We ran DFT-r2SCAN on a Pb-on-Sn substitution in SnFeNb6 (space group Pm-3, No. 200) (1 of 4 replaced) (remark: doubtful: the cells may be in different spin or electronic states, so their differences needn't come from the stated change) and found that its electronic DOS in a window of about ±0.4 eV centered on the Fermi energy is 0.930 states/eV per atom. We ran r2SCAN+rVV10 on InNiZrSe3 (space group Cmcm, No. 63) and found that its electronic DOS in a window of about ±0.4 eV centered on the Fermi energy is 0.543 states/eV per atom. When a neutral O interstitial in PtSn3S5Te3 (space group Cm, No. 8) (periodic cell with 24 atoms) is calculated with HSE06+D3(BJ), the electronic DOS in a window of about ±0.4 eV centered on the Fermi energy is 0.102 states/eV per atom. When a Sn-on-Cu substitution in CuPt7 (space group Fm-3m, No. 225) (1 of 4 replaced) is calculated with r2SCAN+SOC (remark: doubtful), the electronic DOS in a window of about ±0.4 eV centered on the Fermi energy is 1.016 states/eV per atom. We ran DFT-r2SCAN on a Te-on-S substitution in La8P3NS3 (space group R-3m, No. 166) (1 of 6 replaced) and found that its electronic DOS in a window of about ±0.4 eV centered on the Fermi energy is 0.606 states/eV per atom. We ran DFT-PBEsol on Mo2NiCrB2 (space group Pnc2, No. 30) and found that its electronic DOS in a window of about ±0.4 eV centered on the Fermi energy is 0.699 states/eV per atom and its energy of mixing ΔE_mix (reference states: CrMoB and NiMoB, both in space group P4/nbm) is 24.50 meV/atom. We ran TM on a neutral Te-on-Ti antisite in SnTi4Te8 (space group I-4m2, No. 119) (periodic cell with 26 atoms) and found that its electronic DOS in a window of about ±0.4 eV centered on the Fermi energy is 0.606 states/eV per atom, its near-EF spin polarization is 21.21 %, its cell spin magnetic moment is 2.682 Bohr magnetons and its largest single-site spin moment (m_max) is 0.836 Bohr magnetons. When a Ti-on-Ta substitution (site 1 of 2) in MoTa2HfC3 (space group R3m, No. 160) (1 of 8 replaced) is calculated with DFT-PBEsol, the electronic DOS in a window of about ±0.4 eV centered on the Fermi energy is 0.357 states/eV per atom. When a Ni-on-Pd substitution in CuPd2Ca2 (space group C2/m, No. 12) (1 of 12 replaced) is calculated with r2SCAN+rVV10, the electronic DOS in a window of about ±0.4 eV centered on the Fermi energy is 0.353 states/eV per atom. When CuMgCa (space group Pbcm, No. 57) is calculated with DFT-HSE06, the electronic DOS in a window of about ±0.4 eV centered on the Fermi energy is 0.412 states/eV per atom. We ran DFT-PBEsol on lacunar spinel V4GeSe8 and found that its electronic DOS in a window of about ±0.4 eV centered on the Fermi energy is 0.527 states/eV per atom, its near-EF spin polarization is -11.36 %, its G_Hill is 42.77 GPa, its Young's modulus E in the Hill approximation is 106.7 GPa, its C11 is 118.1 GPa and its C12 is 46.64 GPa. We ran DFT-PBEsol on the neutral N vacancy (site 1 of 2) in Sc5N4 (space group R-3m, No. 166) (periodic cell with 36 atoms) and found that its electronic DOS in a window of about ±0.4 eV centered on the Fermi energy is 0.362 states/eV per atom. When a N-on-O substitution (4-fold site) in MoScCa2O6 (space group C2/m, No. 12) (8.33% N substitution) is calculated with r2SCAN-L, the electronic DOS in a window of about ±0.4 eV centered on the Fermi energy is 0.219 states/eV per atom, the near-EF spin polarization is 67.09 %, the cell spin magnetic moment is 0.997 Bohr magnetons and the largest single-site spin moment (m_max) is 0.694 Bohr magnetons. When a neutral Ru-on-Mn antisite in MnRuFeAl (space group R3m) (32-atom cell) is calculated with DFT-r2SCAN, the electronic DOS in a window of about ±0.4 eV centered on the Fermi energy is 0.764 states/eV per atom, the near-EF spin polarization is -19.91 %, the cell spin magnetic moment is 15.07 Bohr magnetons and the largest single-site spin moment (m_max) is 3.557 Bohr magnetons. We ran DFT (LDA) on a P-on-Te substitution (site 1 of 2) in PtSnS3Te (space group Cm, No. 8) (1 of 4 replaced) and found that its electronic DOS in a window of about ±0.4 eV centered on the Fermi energy is 0.232 states/eV per atom. When the neutral Cu vacancy (10-fold site) in Cu12Sr (space group C2/m, No. 12) (periodic cell with 26 atoms) is calculated with DFT-HSE06, the electronic DOS in a window of about ±0.4 eV centered on the Fermi energy is 0.249 states/eV per atom. We ran revTPSS on ordered Ta0.75Nb0.25Ru3 (space group Im-3m, No. 229) and found that its electronic DOS in a window of about ±0.4 eV centered on the Fermi energy is 1.110 states/eV per atom. We ran DFT-r2SCAN on the neutral Mo vacancy (site 4 of 5) in Mo5WC3 (space group Cm, No. 8) (periodic cell with 36 atoms) and found that its electronic DOS in a window of about ±0.4 eV centered on the Fermi energy is 0.474 states/eV per atom. When a neutral Ni vacancy in Hf4NiAl (space group P4/mcc) (24-atom cell) is calculated with r2SCAN+rVV10, the electronic DOS in a window of about ±0.4 eV centered on the Fermi energy is 1.092 states/eV per atom. We ran DFT-r2SCAN on the neutral Ta vacancy (site 1 of 3) in VNb3Ta4C8 (space group P2/m, No. 10) (periodic cell with 32 atoms) and found that its electronic DOS in a window of about ±0.4 eV centered on the Fermi energy is 0.355 states/eV per atom. We ran r2SCAN-L on Mo4WTa3 (space group P4/mmm, No. 123) and found that its electronic DOS in a window of about ±0.4 eV centered on the Fermi energy is 0.593 states/eV per atom. When MnFe (space group P-6m2) is calculated with BEEF-vdW, the electronic DOS in a window of about ±0.4 eV centered on the Fermi energy is 1.291 states/eV per atom. We ran r2SCAN+D3(BJ) on a Na-on-Ta substitution (site 3 of 3) in tantalum diselenide (space group P-6m2, No. 187) (1 of 12 replaced) and found that its electronic DOS in a window of about ±0.4 eV centered on the Fermi energy is 0.547 states/eV per atom. When the neutral Ti self-interstitial in AlNbTiN (space group P-6m2, No. 187) (periodic cell with 32 atoms) is calculated with DFT-PBEsol, the electronic DOS in a window of about ±0.4 eV centered on the Fermi energy is 0.501 states/eV per atom. We ran SOGGA on WNb3Si2C6 (space group P3m1, No. 156) and found that its electronic DOS in a window of about ±0.4 eV centered on the Fermi energy is 0.449 states/eV per atom. We ran DFT-PBEsol on diiron boride (space group I4/mcm, No. 140) and found that its electronic DOS in a window of about ±0.4 eV centered on the Fermi energy is 0.875 states/eV per atom, its near-EF spin polarization is -4.53 % and its largest single-site spin moment (m_max) is 1.692 Bohr magnetons. In the lab, it shows an ordered moment of 1.9 μB (tetragonal CuAl2-type, for Fe). When Pt substituting for Co in TiCoNiZn (space group F-43m) (1 in 8) is calculated with DFT (LDA), the electronic DOS in a window of about ±0.4 eV centered on the Fermi energy is 0.769 states/eV per atom. We ran DFT-r2SCAN on AgPdV2S4 (space group P-3m1, No. 164) and found that its electronic DOS in a window of about ±0.4 eV centered on the Fermi energy is 0.412 states/eV per atom. We ran DFT-HSE06 on a neutral Ga vacancy in Ca5GaGe2 (space group I4/mcm) (32-atom cell) and found that its electronic DOS in a window of about ±0.4 eV centered on the Fermi energy is 0.426 states/eV per atom. We ran DFT-PBEsol on RhPdO2 (space group R-3m) and found that its electronic DOS in a window of about ±0.4 eV centered on the Fermi energy is 0.294 states/eV per atom. When Sn2InNi8 (space group Immm, No. 71) is calculated with DFT (LDA), the electronic DOS in a window of about ±0.4 eV centered on the Fermi energy is 0.940 states/eV per atom. When a neutral Ti-on-Zr antisite (site 3 of 3) in MoTiZr3C5 (space group Cm, No. 8) (periodic cell with 30 atoms) is calculated with DFT-PBEsol (remark: doubtful: the cells may differ in a second way, such as a distortion that only some of them made, so their differences needn't come from the stated change), the electronic DOS in a window of about ±0.4 eV centered on the Fermi energy is 0.241 states/eV per atom.